Compound	Space group	expt.	Functional	Volume [Å³/atom]
ditantalum pentoxide	I41/amd, tetragonal	Ta2O5 (Pmmm): volume 12.73 Å³/atom (diffraction)	r2SCAN+U+rVV10	13.7
AgInZrTe4 (silver indium zirconium telluride)	Pm, monoclinic	-	r2SCAN+rVV10	32.1
Fe2ZrS7 (iron zirconium sulfide)	Pmn21, orthorhombic	-	r2SCAN+rVV10	16.9
Fe3GaO6	Pna21	-	HSE06	10.5
TiGeO4	P21/c	-	r2SCAN	9.9
ScS2 (scandium sulfide)	Immm, orthorhombic	-	r2SCAN+rVV10	19.1
copper(II) metasilicate	P4/m, tetragonal	CuSiO3 (R-3): volume 15.50 Å³/atom (diffraction)	r2SCAN+U+rVV10	14.1
TiNi5Ge	P63/mmc	-	r2SCAN	11.8
Hf2WO7 (hafnium tungsten oxide)	P4/nmm, tetragonal	-	r2SCAN+rVV10	14.7
CrMnAsF	Pmmn, orthorhombic	-	r2SCAN+rVV10	14.2
ScMnCoSi2	P4/nmm	-	r2SCAN	14.0
MoMn	Pm-3m	-	r2SCAN	14.2